DFT results

When ordered K₁.₅Li₀.₅O (Ibam) is calculated with DFT (PBEsol), the lowest ω_opt(Γ) (< 0 if imaginary) is 35.10 cm⁻¹, the mean electronic dielectric constant ε∞ is 3.155 and the long-wavelength refractive index n∞ averaged over polarisation directions is 1.776. We ran r²SCAN0 on bismuth orthovanadate (C2/m) and found that its calculated VBM–CBM gap is 4.8 eV. When In₅Ga₂As₃Sb₄ (R3m) is calculated with DFT (PBEsol), the lowest ω_opt(Γ) (< 0 if imaginary) is 21.78 cm⁻¹, the directionally averaged lattice thermal conductivity κL at 300 K is 6.293 W m⁻¹ K⁻¹, the κph(300 K) perpendicular to the c axis is 6.798 W m⁻¹ K⁻¹ and the directionally averaged lattice thermal conductivity at 300 K without isotope scattering is 6.318 W m⁻¹ K⁻¹. When ordered Sr₃Al₂As₂.₅P₁.₅ (P1) is calculated with r²SCAN+D3(BJ)-ATM (remark: doubtful: it includes the strain energy of another functional's geometry), the formation energy from the elements is -1.2 eV atom⁻¹. We ran TPSSh on B1 sodium fluoride and found that its calculated VBM–CBM gap is 8.0 eV. Experimentally, it has a band gap of 12.0 eV (NaCl structure, approximate value). When Pb6CdTe7 (I4/mmm) is calculated with vdW-DF3-opt1 (remark: doubtful: it includes the strain energy of another functional's geometry), the formation energy from the elements is -0.4 eV atom⁻¹. When Ta₂PtPd (Amm2) (at the lattice parameters of Zr₂PtPd) is calculated with BEEF-vdW, the calculated VBM–CBM gap is 0.0 eV. We ran evGW0@r²SCAN on vacancy-ordered double perovskite rubidium hexachlorostannate(IV) ([001] axis strained uniaxially by -1%) and found that its calculated direct gap Eg,dir is 5.743 eV. When unstrained Rb2SnCl6 (Fm-3m) is measured, the optical gap is 4.42 eV (powder, diffuse reflectance). We ran DFT (PBEsol) on Hf₂GeN (P6₃/mmc) ((0001)-plane biaxial strain: +2.4%) (remark: doubtful) and found that its strain-induced change in total energy is 10.44 meV atom⁻¹. We ran SevenNet-l3i5+D3(BJ) (machine-learned potential) on Te₄Sb₃AsI₄ (Cm) and found that its formation energy from the elements is -0.4 eV atom⁻¹. When rhombohedral germanium(II) telluride is calculated with PBE0, the calculated VBM–CBM gap is 1.4 eV. When it is measured, the optical gap is 0.8 eV (crystalline, approximate absorption edge, probably Burstein-shifted above the true gap). We ran DFT (r2SCAN) on FrOsF₆ (R3̄m) ((101̄0)-plane biaxial strain: +2%) and found that its cell volume per atom is 20 A^3/atom. We ran DFT (r2SCAN) on Ge6SiC (P3m1) and found that its unit-cell parameter a is 3.813 Å, its unit cell dimension c is 12.54 Å, its volumetric mass density is 5.003 g/cc and its average nearest-neighbor distance ⟨dNN⟩ is 2.264 Å. When Mg3Pd6Ag2Au (C2/m) is calculated with DFT (r2SCAN), the unit-cell parameter a is 9.440 Å, the b is 5.843 Å, the unit cell dimension c is 6.920 Å, the volumetric mass density is 9.833 g/cc, the average nearest-neighbor distance ⟨dNN⟩ is 2.764 Å and the β (conventional cell) is 95.94 °. When RbKAuP (Ama2) is calculated with DD-r²SCANH+SOC, the calculated VBM–CBM gap is 1.9 eV. When ScRbO₂ (P6₃/mmc) is calculated with DFT (r2SCAN), the volumetric mass density is 4.095 g/cc, the average nearest-neighbor distance ⟨dNN⟩ is 2.247 Å, the unit-cell parameter a is 3.267 Å, the unit cell dimension c is 14.25 Å and the average nearest-neighbor distance at the 2-coordinate Rb site is 2.516 Å. Experimentally, ScRbO2 (P63/mmc) has a = 3.25, c = 12.79 Å (β, X-ray diffraction).